First-principles data

PbGeMo₂Te₆ in R3; rev-vdW-DF2; magnetization M 0.41 μ_B/atom
Nb₃Al₃C₅ in P6₃/mmc; PET-MAD-S 1.6 (machine-learned potential); bulk modulus B 208 GPa
Sn in P6₃/mmc, +1.6% isotropic strain within the (112̄0) plane; PET-MAD-S 1.6 (machine-learned potential); V/N 36.3 A^3/atom [lab value: unstrained Sn (I41/amd): volume 27.05 Å³/atom (diffraction)]
Hg₄SSeTe₂ in Cm; PBEsol; V/N 30.8 A^3/atom
MgIn₂TiO₆ in P4/mmm; PW91; electronic DOS in a window of about ±0.2 eV centered on the Fermi energy 0.229 states/eV per atom
Ag3Sn in Fm-3m; PBEsol; V/N 18.2 A^3/atom [lab value: Ag3Sn (Pmmn): volume 18.49 Å³/atom (diffraction)]
Hf₃Ti₂N₅ in R3̄m; rSCAN; electronic DOS in a window of about ±0.2 eV centered on the Fermi energy 0.371 states/eV per atom
PbZnSSe in R3m; PBE; mass density 5.441 g/cc; mean nearest-neighbour distance 2.539 Å; a 4.135 Å; c 23.72 Å; ⟨dNN⟩ (Pb site, 4-fold coordination) 2.907 Å
BiSb₃Se₂Te₄ in Pm; HSE06@PBE; theoretical direct gap Eg,dir 0.372 eV
calcite-type GaBO3 in R-3c, +3% biaxial strain in the (10-10) plane; PBEsol; energy difference ΔE with respect to the unstrained lattice 16.47 meV atom⁻¹; average in-plane normal stress (+ tensile, − compressive) 9.614 GPa
BeGa in P6̄m2, pressurized to 8 GPa; r²SCAN+D3(BJ); electronic DOS in a window of about ±0.2 eV centered on the Fermi energy 0.301 states/eV per atom
Ta₃NbO₁₀ in Pm, [010] axis strained uniaxially by -1%; MACE-MPA-0 (machine-learned potential) (remark: doubtful); energy difference ΔE with respect to the unstrained lattice 2.746 meV atom⁻¹; tension-positive uniaxial stress -5.966 GPa
CuAlF₄ in Cmmm, pressurized to 1 GPa; PBEsol; a 6.771 Å; cell length b 7.360 Å; c 2.835 Å; mass density 3.914 g/cc; mean nearest-neighbour distance 1.867 Å
TiS₂ in P3̄m1; LDA; electronic DOS in a window of about ±0.2 eV centered on the Fermi energy 0.208 states/eV per atom; average Fermi velocity 3.567 10⁵ m/s
ScIn₂Fe₃O₉ in Cmc2₁; PBE+U; magnetization M 0.00 μ_B/atom
Sn₃N₄ in I4̄3d; PBEsol+D3; elastic tensor component C44 57.91 GPa